[PBEsol] wurtzite ZnS (P63mc), +1.6% uniaxial strain along [0001]: shear modulus (Hill average) = 34.18 GPa, Young's modulus (Hill average) = 89.25 GPa, elastic constant C11 = 125.2 GPa, elastic constant C12 = 58.09 GPa, elastic constant C13 = 43.22 GPa [experiment: unstrained ZnS (P63mc): shear modulus = 33.3 GPa (single crystal), Young's modulus = 87.3 GPa (single crystal), C11 = 122 GPa (single crystal, ultrasonic), C12 = 59 GPa (single crystal, ultrasonic); unstrained ZnS (wurtzite (2H), P63mc): C13 = 45 GPa (single crystal, 298 K)]
[PET-MAD-S 1.6 (machine-learned potential)] TiWAl2 (P4/mmm), on the lattice of TiCuAl2 (remark: without LO-TO splitting): top optical phonon = 409 cm⁻¹
[PBEsol] sperrylite (platinum diarsenide): volume = 17.9 Å³ per atom [experiment: volume = 17.70 Å³/atom (diffraction)]
[PBEsol] half-Heusler NiSbY, (001) in-plane biaxial strain of +2.4%: density = 6.991 g/cm³, mean distance to the nearest neighbour = 2.750 Å, shortest distance from Ni to its first shell of neighbours = 2.750 Å, longest distance from Ni to its first shell of neighbours = 2.750 Å, strain normal to the (001) plane = -1.018 %